Computed values

crystal & space group & theory & remark & formation energy [eV/atom] & measured \\
\hline
SiSn & P63mc & PBE+SOC & doubtful: it includes the strain energy of another functional's geometry & 0.18 & - \\
InB5N6 & R32 & PET-OMat-S (machine-learned potential) & doubtful: it includes the strain energy of another functional's geometry & -0.73 & - \\
Li2PbSrH6 & P4/mmm & PBEsol & - & -0.22 & - \\
BaSiO3 & Amm2 & PBE & - & -2.63 & BaSiO3 (P212121): formation enthalpy -1623.6 kJ/mol (298 K) \\
Fe2GaP & P21 & MACE-MPA-0 (machine-learned potential) & - & -0.28 & - \\
wurtzite AlN & P63mc & PBEsol & - & -1.50 & formation enthalpy -318 kJ/mol (hexagonal, 298.15 K) \\
Fe3CoMn2 & P3m1 & PET-OMat-S (machine-learned potential) & - & 0.04 & - \\
Hf3Mo3C2N4 & P3m1 & MS2 & doubtful: it includes the strain energy of another functional's geometry & -0.64 & - \\
Nb3CB2 & Amm2 & PET-OMAD-S (machine-learned potential) & - & -0.39 & - \\
Ag5In3Bi4 & Pmm2 & PET-OMat-S (machine-learned potential) & - & 0.08 & - \\
InAu3O2 & Cmme & LDA & doubtful: it relaxed to a cell whose proportions differ from the given one's by over 8% & -0.14 & - \\
CuSbSe2 & R3m & PET-OMat-S (machine-learned potential) & - & -0.03 & CuSbSe2 (Pnma): formation enthalpy -98.4 kJ/mol (at 298 K, by electromotive force measurements) \\
KTiHf2O6 & Amm2 & PBEsol & - & -2.97 & - \\
NdAuPb & P-3m1 & SevenNet-0 (machine-learned potential) & - & -0.52 & - \\
MgPt & P213 & r2SCAN & - & -0.77 & formation enthalpy -157 kJ/mol, or -0.816 eV per atom (give or take 0.022, at 298 K, by solution calorimetry) \\
Ba2Ge & Pnma & revPBE+D3(BJ) & doubtful: it includes the strain energy of another functional's geometry & -0.53 & - \\